Calculated properties

Q: What does PBEsol+DMFT give for NiZn$_{2}$O$_{4}$ [No. 74]?
A: The largest long-lived d-shell local moment in the paramagnetic state is 0.283 μB and the largest instantaneous d-shell magnetic moment is 1.228 μB.

Q: What does GGA-PBEsol give for an Al dopant on a Sn site (Al$_\text{Sn}$) in L12 Pt$_{3}$Sn (site fraction 1/8)?
A: The substitution energy E$_{sub}$ is -1.25 eV.

Q: What does HSE give for the (0001) surface of Ta2MoCo9 [P-3m1] (18.6 Å film)?
A: The DOS within ~0.2 eV of E$_{F}$ is 0.440 states/eV per atom.

Q: What does r²SCAN-L give for Ba$_{3}$Pd$_{7}$In$_{2}$ [No. 12]?
A: The calculated VBM–CBM gap is 0.00 eV.

Task: estimate the HSE12s result for the (110) MoCr surface [No. 221] (slab thickness = 10.5 Å).
Answer: vacuum work function 4.72 eV

Task: estimate the HSE result for the (11$\bar{2}$0) LaNiCuGa surface [No. 160] (slab thickness = 10.5 Å).
Answer: calculated VBM–CBM gap 0.00 eV

Task: estimate the HSE result for the (11-20) surface of Hf2CSb [R-3m] (10.1 Å film) (remark: doubtful: it includes the strain energy of another functional's geometry).
Answer: surface energy σ 1.79 J m-2

Q: What does GGA-PBEsol give for the (001) ZrTa$_{8}$Nb$_{2}$ surface [No. 12] (slab thickness = 21.4 Å)?
A: The vacuum work function is 3.89 eV.

Task: estimate the mBEEF result for BaMgGe [No. 62].
Answer: average electron effective mass 0.36 m0

Q: What does vdW-DF-cx give for the (11$\bar{2}$0) SrIr$_{2}$CuGa$_{4}$ surface [No. 166] (slab thickness = 4.2 Å) (remark: doubtful)?
A: The DOS within ~0.2 eV of E$_{F}$ is 0.448 states/eV per atom.

Task: estimate the HSE12 result for the (001) La$_{2}$Sb surface [No. 62] (slab thickness = 15.7 Å).
Answer: calculated VBM–CBM gap 0.00 eV
Experiment gives bulk La2Sb (I4/mmm) a band gap of 0 eV (a metal, no gap).

Q: What does r²SCAN give for the (10$\bar{1}$0) Y$_{3}$NiIn$_{2}$Ga$_{3}$ surface [No. 189] (slab thickness = 6.1 Å)?
A: The mean distance to the closest neighbouring atom is 2.722 Å, the slab thickness between the outermost nuclei is 4.762 Å and the closest atom–atom distance is 2.611 Å.

Q: What does r²SCAN give for TiMo$_{2}$Si$_{2}$C$_{5}$ [No. 160]?
A: The cell parameter a is 3.170 Å and the c is 40.68 Å.

Task: estimate the HSE12s result for an Y dopant on a La site (Y$_\text{La}$) (site 2 of 3) in La$_{2}$O$_{3}$ (lanthanum oxide) [No. 148] (site fraction 1/12).
Answer: calculated maximum bandgap in the neighbourhood of the Fermi energy 5.193 eV and calculated energy gap between occupied and unoccupied states 5.193 eV
When undoped La2O3 (P-3m1) is measured, the band gap is 5.4 eV (single crystal, optical absorption edge).

Q: What does HSE give for PbSn$_{3}$Se$_{4}$ [No. 65]?
A: The calculated energy gap between occupied and unoccupied states is 0.068 eV.

Task: estimate the r²SCAN result for diamond-cubic Ge [Fd-3m].
Answer: volume per atom 22.9 Å3/atom
Experiment gives Ge (Fd-3m) a volume of 22.64 Å³/atom (298 K, diffraction).